compound, space group, system, method, remark, result, measured
KAgZn3O4, Cm, -, MACE-MPA-0 (machine-learned potential), without LO-TO splitting, highest Γ-point phonon frequency 522 1/cm, -
D022 VNi3, I4/mmm, under biaxial strain of -0.75% in the (001) plane, DFT (PBEsol), -, minimum optical phonon frequency ω_min at the Γ point (imaginary modes negative) 216.1 1/cm, -
TaNi5, F-43m, "+2.4% uniaxial strain along [111], other dimensions held", r2SCAN meta-GGA, -, minimum optical phonon frequency ω_min at the Γ point (imaginary modes negative) 98.33 1/cm, -
GaAlBAs3, C222_1, -, DFT (PBEsol), -, B_0 87 GPa, -
SrSnF6, R-3m, -, DFT (PBEsol), doubtful: the cell is unstable against strain in DFT, elastic modulus C11 71.16 GPa; elastic modulus C12 69.33 GPa; elastic modulus C13 35.04 GPa; elastic modulus C33 120.2 GPa; elastic modulus C44 12.87 GPa, -
Sn9Si, R3m, +3% biaxial strain in the (0001) plane, r2SCAN+SOC, -, DOS near E_F (about ±0.2 eV) 0.060 states/eV per atom, -
alpha-AgGaO2, R-3m, -, ωB97X, -, theoretical E_g 7.03 eV, "optical gap 2.4 eV (powder, optical onset)"
Z-phase NbCrN, -, under uniaxial strain of +2% in the [001] direction, WC, -, DOS near E_F (about ±0.2 eV) 0.370 states/eV per atom, -